C30H46 (P-1): calculated and measured properties

### Volume
| source | value | notes |
|---|---|---|
| r2SCAN+rVV10 | 7.62 Å³/atom | calculated |
| expt. | 7.95 Å³/atom | 100 K, diffraction |